When orthorhombic Zn2Pb2TeSe3 (space group Fmm2, No. 42) is calculated with mBJ, the m_h* (harmonic average over directions) is 0.874 m_0.
When hexagonal AuPtBa2As2 (space group P-6m2, No. 187) (+1.5% biaxial (11-20) strain at constant perpendicular cell length) is calculated with DFT-PBE, the electronic DOS in a window of about ±0.2 eV centered on the Fermi energy is 0.350 states/eV per atom and the mean in-plane normal stress in the tension-positive convention is 1.690 GPa.
Experimentally, unstrained TaNO (C2/m) has a smallest direct gap of 2.59 eV (powder, optical). We ran DFT-PBE on monoclinic TaNO (space group C2/m, No. 12) (+3% (001) biaxial strain) and found that its calculated min. direct gap is 2.486 eV.
When tetragonal YGa2InN4 (space group P-42m, No. 111) is calculated with DFT-PBEsol, the C13 is 125.0 GPa, the C33 is 209.2 GPa and the C44 is 60.24 GPa.